Simulation summary

- BCu2GaS4 in I-4, uniaxial strain ε = +4.5% along [100]: DFT-PBEsol volume per atom 16.1 Å³/atom
- orthorhombic perovskite MgTiO3 in Pnma: r2SCAN0+SOC volume per atom 9.6 Å³/atom; vs measured: MgTiO3 (R-3): volume 10.25 Å³/atom (diffraction)
- AlCaCu in P-62m: PET-MAD-S 1.6 (machine-learned potential) volume per atom 19.9 Å³/atom
- Mg2RaS2Se in Immm: DFT-PBEsol volume per atom 24.3 Å³/atom
- BiPb4 in P-3m1: BEEF-vdW volume per atom 33.3 Å³/atom
- Hf2Al in I4/mmm: HISS+SOC volume per atom 20.1 Å³/atom
- α-tin monosulfide in Pnma, (010) biaxial strain, ε = -1.2%: DFT-r2SCAN volume per atom 25.1 Å³/atom; vs measured: unstrained SnS (Pnma): volume 24.31 Å³/atom (diffraction)
- GeO4Si in I41md, uniaxial strain ε = -2% along [110]: DFT-r2SCAN volume per atom 8.5 Å³/atom
- NiAs-type NbS in P63/mmc: HSEsol volume per atom 14.9 Å³/atom; vs measured: volume 15.42 Å³/atom (diffraction)
- As2BaTi in P63/mmc, (0001) biaxial strain, ε = +1.2%: DFT-r2SCAN volume per atom 25.0 Å³/atom
- CGaTaTi in P-3m1, (0001) biaxial strain, ε = +3%: DFT (LDA) volume per atom 13.9 Å³/atom
- inverse spinel magnesium orthotitanate in Imma: r2SCAN+D3(BJ)-ATM volume per atom 10.6 Å³/atom
- CdH6IrNa in F-43m, at 2.5 GPa: DFT (LDA) volume per atom 8.5 Å³/atom
- H6Li2O6Pt in P-3: SCAN+rVV10 volume per atom 7.1 Å³/atom
- TaMo8 in I4/mmm, at 4.5 GPa: DFT-HSE06 volume per atom 15.4 Å³/atom
- O4Sn3Sr in P-62c: DFT-PBEsol volume per atom 17.6 Å³/atom